DFT results

## Si5N2Te2Cl10 (space group P1, triclinic)
PBE+D3 results
ΔHf: -1.03 eV/atom

## Ni2CoSe3 (space group P63/mcm)
r²SCAN results
ΔHf: -0.29 eV/atom

## C15 TmIr2
PBE results
ΔHf: -0.82 eV/atom

## gamma-iron oxyhydroxide (space group Cmc21, orthorhombic)
r2SCAN+U results
density: 3.95 g/cm3
decomposition energy (negative if stable): 25 meV atom⁻¹
expt.: density = 3.961 g/cm³ (lepidocrocite, X-ray)

## tantalum ditelluride (space group R-3m, rhombohedral)
r2SCAN+rVV10 results
computed bandgap energy: 0.00 eV
expt.: TaTe2 (C2/m): band gap = 0 eV (metallic, no gap)

## TmCo2ScO6 (space group Pmn21)
PBE results
ΔHf: -2.28 eV/atom

## CdSnS2 (cadmium tin sulfide) (space group R-3m, rhombohedral)
r²SCAN results
ΔHf: -0.55 eV/atom

## ordered NiSe1.5S0.5 (space group P2/m, monoclinic)
r²SCAN results
maximum local magnetic moment: 1.26 μB
saturation magnetic polarisation Js: 0.00 T